DFT results

DD-r2SCANH gives Na2InBO4 (space group I-4) a theoretical band gap of 5.6 eV.
HSE predicts that β-MoSi2 (space group P6422) has a theoretical band gap of 0.6 eV.
r²SCAN predicts that Cu2Co3In3 (space group P-62m) has a theoretical band gap of 0.0 eV.
In the lab, unstrained TaNO (C2/m) shows a band gap of 2.03 eV (powder, optical). HSE gives TaNO (space group C2/m) (+0.75% shear strain between [100] and [010]) a theoretical band gap of 3.3 eV.
RS-DDH predicts that Cs2Rb2Au2PAs (space group Pm) has a theoretical band gap of 1.6 eV.
LDA gives GaBiSe2Te (space group P3m1) (+1.6% biaxial strain in (0001), no Poisson relaxation) a theoretical band gap of 0.0 eV.
r2SCAN+D3(BJ) predicts that MgSn3O4 (magnesium tin oxide) (space group P4mm) has a theoretical band gap of 1.2 eV.
HSE06+D3(BJ) predicts that Sn2SSe3 (space group Cm) has a theoretical band gap of 2.4 eV.
r2SCAN+rVV10 predicts that RuVCoGa (space group F-43m) (on the lattice of RuFeCoGa) has a theoretical band gap of 0.0 eV.
r²SCAN predicts that intermetallic MgCd3Ti4Bi4 (space group Amm2) has a theoretical band gap of 0.0 eV.
HSE predicts that MgCdHg2Te4 (magnesium cadmium mercury telluride) (space group P4mm) has a theoretical band gap of 0.0 eV.
revTPSS gives intermetallic NbWMo2 (space group Fm-3m) (fixed NbWCr2 cell) a theoretical band gap of 0.0 eV.
HISS gives intermetallic Zr5TaRu8Ga2 (space group P2/m) (+2.4% biaxial strain in (100), no Poisson relaxation) a theoretical band gap of 0.0 eV.
In experiments on unstrained V2O3 (phase not stated), the band gap is 0.6 eV (approximate, insulating phase below about 150 K). GGA-PBEsol predicts that corundum-type V2O3 (+1% biaxial strain in (11-20), no Poisson relaxation) has a theoretical band gap of 0.0 eV.
TASK gives YAlO2S (space group P4mm) (-2.4% biaxial strain in the (001) plane) a theoretical band gap of 5.1 eV.
HSE predicts that Pt2SnSi2 (platinum tin silicide) (space group P6_3/mmc) has a theoretical band gap of 0.0 eV.
N12-SX gives ZnSnCl6 (zinc tin chloride) (space group P312) a theoretical band gap of 2.6 eV.
r²SCAN gives HgMnSeTe (space group P3m1) (on the lattice of HgZnSeTe) a theoretical band gap of 0.0 eV.
GGA-PBEsol predicts that Dy6Al2O (dysprosium aluminum oxide) (space group Fm-3m) has a theoretical band gap of 0.0 eV.
WC gives ScAgSe2 (scandium silver selenide) (space group P-3m1) (+1.5% equibiaxial strain in (10-10)) a theoretical band gap of 0.5 eV.
r²SCAN predicts that Ta2HfGe3C6 (space group P3m1) has a theoretical band gap of 0.0 eV.
PBEsol+D3(BJ) predicts that C16H11BrO (space group P1) has a theoretical band gap of 2.1 eV.
GGA-PBEsol predicts that Ga6PSb5 (space group Pmmm) has a theoretical band gap of 0.0 eV.
r²SCAN gives Y8ON (space group C2) (-1.5% equibiaxial strain in (010)) a theoretical band gap of 0.0 eV.